| Crystal | Space group | System | experiment | Theory | Result |
|---|---|---|---|---|---|
| phi-AgIn$_2$ | I4/mcm, #140 | - | - | PET-MAD-S 1.6 (machine-learned potential) | lowest optical phonon at the zone centre (negative if imaginary) 39.22 cm⁻¹ |
| rhombohedral BaTiO$_3$ | - | uniaxial [11$\bar{2}$0] strain of +0.75% | unstrained BaTiO3 (R3m): volume = 12.84 Å³/atom (diffraction) | BEEF-vdW | volume 13.6 Å³ per atom |
| PtAgCu2 | Cmmm | - | - | DFT (PBEsol) | energy of formation -0.07 eV per atom |
| Mo3 S4 Se2 | Cm, #8 | at the lattice parameters of Hf$_3$S$_4$Se$_2$ | - | rVV10 | density of states within about 0.2 eV of the Fermi level 0.639 states/eV per atom; spin polarisation near the Fermi level 15.69 %; largest spin moment on one atom 0.860 μB |